Compound & Symmetry & Case & Theory & Computed band gap [eV] & experimental value \\
\hline
BaPb3 & R-3m & (0001) surface, 14.3 Å film & r²SCAN & 0.00 & bulk BaPb3 (R-3m): band gap = 0 eV (a metal, no gap) \\
MgGeN$_2$ & R$\bar{3}$m & - & GLLB-SC & 4.30 & MgGeN2 (Pna21): band gap = 4.28 eV (film, optical transmittance) \\
VMoC$_2$ & R$\bar{3}$m & - & PBEsol & 0.00 & - \\
α-GeSe & Pnma & sheet, 3 layers & PBE & 0.94 & GeSe (Pnma): band gap = 1.26 eV (nanostructure, 4 layers, diffuse reflectance) \\
BaS$_2$ & Cmcm & - & PBEsol & 1.01 & BaS2 (C2/c): band gap = 2.72 eV (nanostructure, diffuse reflectance) \\
TiAsCl & P3m1 & nanosheet, thickness of 3 layers & HSEsol & 0.45 & - \\
Hf$_2$SiGeO$_8$ & Immm & - & HSEsol & 3.06 & - \\
PtAu$_2$Cu$_9$ & P$\bar{3}$m1 & (0001) face, 6.4 Å thick film & PBE & 0.00 & - \\